Measurements on GeOSr3 (Pnma) find a volume of 25.73 Å³/atom (diffraction). Calculations on antiperovskite GeOSr$_3$ (space group No. 62) with r2SCAN yield a volume of 25.8 Å³ per atom. Calculations on CuLi$_2$Si (space group No. 216) with r2SCAN yield a shear modulus of 54.8 GPa and a Young's modulus of 132 GPa. With Boltzmann equation in r2SCAN+rVV10, we obtain for Be$_3$PtTe$_4$ (space group No. 131) (temperature: 300) a mean lattice thermal conductivity at 300 K by the Boltzmann equation in r2SCAN of 23.35 W/(m K), a lattice thermal conductivity in r2SCAN with dispersion forces at 300 K in the worst direction of 7.93 W/(m K), a ratio of the lattice thermal conductivity in r2SCAN with dispersion forces at 300 K in the best direction to that in the worst of 3.9, a mean width of the phonons, as a share of their frequency, in r2SCAN with dispersion forces at 300 K of 0.3 % and a share of the lattice thermal conductivity that is tunnelling between modes at 300 K by the Boltzmann equation in r2SCAN of 0.67 %. With r2SCAN+U, we obtain for BaCs$_3$K$_2$Ni$_6$O$_{12}$ (space group No. 2) a volume of 17.0 Å³ per atom. Calculations on CaO$_6$V$_2$ (space group No. 60) with r2SCAN+U yield a volume of 11.3 Å³ per atom. Calculations on Br$_5$Te$_2$Zr (space group No. 12) with r2SCAN+rVV10 yield a bulk modulus of 14 GPa. Calculations on Cs$_4$Ga$_2$SnTe$_8$Zn (space group No. 9) with HSE06 yield a calculated least direct gap of 1.31 eV and a calculated band gap with spin-orbit coupling of 1.17 eV. With HSE06, we obtain for Ge$_3$MgN$_4$ (space group No. 19) a calculated least direct gap of 2.96 eV. Calculations on N$_4$Pr$_3$Y (space group No. 217) with r2SCAN yield a density of 6.94 g/cm³ and an energy above competing phases of 27 meV/atom. Calculations on Bi2MgSnS5 (space group P3m1) with r2SCAN yield a magnetic moment of 0.00 μB per atom. With r2SCAN, for the best-conducting or the mean polarisation, we obtain for MnTe$_2$ (space group No. 164) (remark: above a zero of ε1 at 1.18 eV that is too damped to count) an energy of the lowest plasmon for the best-conducting or the mean polarisation of 17.23 eV. With Boltzmann equation in the hybrid HSE06, we obtain for Be$_2$GeN$_4$Si (space group No. 82) (temperature: 300, grain: 1000) a mean lattice thermal conductivity at 300 K by the Boltzmann equation in HSE06 of 100.66 W/(m K), a lattice thermal conductivity in its worst direction at 300 K by the Boltzmann equation in HSE06 of 94.34 W/(m K), a ratio of the best direction's lattice thermal conductivity to the worst's at 300 K by the Boltzmann equation in HSE06 of 1.20, a mean width of the phonons, as a share of their frequency, at 300 K by the Boltzmann equation in HSE06 of 0.18 %, a share of the lattice thermal conductivity that is tunnelling between modes at 300 K by the Boltzmann equation in HSE06 of 0.08 % and a mean lattice thermal conductivity in grains of 1000 nm at 300 K by the Boltzmann equation in HSE06 of 67.99 W/(m K). With HSE06, we obtain for K2Li4Lu4O9 (space group C2/m) (remark: without LO-TO splitting) a highest zone-center phonon of 692 cm⁻¹. Calculations on BiInNi$_2$ThZr (space group No. 43) with r2SCAN yield a calculated least direct gap of 0.10 eV. In experiments on PdS2 (Pbca), the formation enthalpy is -19.4 kcal/mol (298 K). Calculations on PdS$_2$ (space group No. 14) with r2SCAN+rVV10 yield a formation energy of -0.34 eV per atom. Calculations on Nb$_4$S$_3$Se (space group No. 187) with r2SCAN yield a formation energy of -0.97 eV per atom. Calculations on Br$_2$NiPtS$_2$ (space group No. 164) with r2SCAN+rVV10 yield a density of 6.33 g/cm³, an energy above competing phases of 6 meV/atom and a cohesive energy of 3.92 eV/atom. Calculations on BeCs$_2$O$_4$Ti (space group No. 216) with PBE0 yield a magnetic moment of 0.00 μB per atom. Calculations on a (0001)-oriented AlDy$_2$Ir$_3$ surface (space group No. 166) with r2SCAN yield a work function of 3.07 eV. With Boltzmann equation in r2SCAN+U, we obtain for CsLiO$_{12}$Si$_4$V$_2$ (space group No. 12) (temperature: 300) a mean width of the phonons, as a share of their frequency, in r2SCAN+U at 300 K of 1.3 % and a share of the lattice thermal conductivity that is tunnelling between modes at 300 K by the Boltzmann equation in r2SCAN+U of 5.62 %. Calculations on Cu$_2$GeMgTe$_4$ (space group No. 121) with strained cells' stresses (r2SCAN+rVV10) yield a longitudinal modulus, as AMSET was given it of 81 GPa. Calculations on BaPdS$_2$ (space group No. 63) with r2SCAN+rVV10 yield a lattice thermal conductivity in its best direction at 300 K by the Boltzmann equation in r2SCAN of 2.91 W/(m K). Calculations on Ba$_3$Bi$_4$O$_{12}$ (space group No. 123) with r2SCAN yield a magnetic moment of 0.00 μB per atom. Calculations on CdO$_4$Sb$_2$ (space group No. 135) (temperature: 900, bands: hse06, carriers: holes, doping: 19) with r2SCAN's bands fitted to HSE06's (with spin-orbit coupling) yield a band gap of the bands used, in HSE06 with spin-orbit coupling of 3.71 eV. Calculations on NpO$_6$W (space group No. 87) with r2SCAN+U yield a density of 7.13 g/cm³ and an energy above competing phases of 74 meV/atom. Calculations on KNaO$_6$TaW (space group No. 123) with r2SCAN yield a shear modulus of 125 GPa and a Young's modulus of 316 GPa. Calculations on Be$_4$Li$_2$PdPt (space group No. 123) with r2SCAN yield a magnetic moment of 0.00 μB per atom. Calculations on a (11-20)-oriented NW$_3$ surface (space group No. 167) with r2SCAN yield a surface energy of 2.72 J/m². Calculations on CdPbS$_4$Si (space group No. 62) with r2SCAN+rVV10 yield a bulk modulus of 37 GPa. With Boltzmann equation in r2SCAN+rVV10, with Hg's mass set to 24.3, we obtain for CdHg$_2$Se$_4$Zn (space group No. 121) (temperature: 300, mass of: Hg, mass: 24.3) a mean width of the phonons, as a share of their frequency, at 300 K by the Boltzmann equation in r2SCAN, with one element's mass changed of 8.37 %. With r2SCAN, we obtain for C$_2$TaTi (space group No. 166) a shear modulus of 223 GPa and a Young's modulus of 536 GPa. Calculations on a (101)-oriented KLi$_2$Mg$_2$NaS$_8$Si$_2$ surface (space group No. 81) with r2SCAN+rVV10 (remark: perhaps lowered by a distortion) yield a surface energy of 0.54 J/m².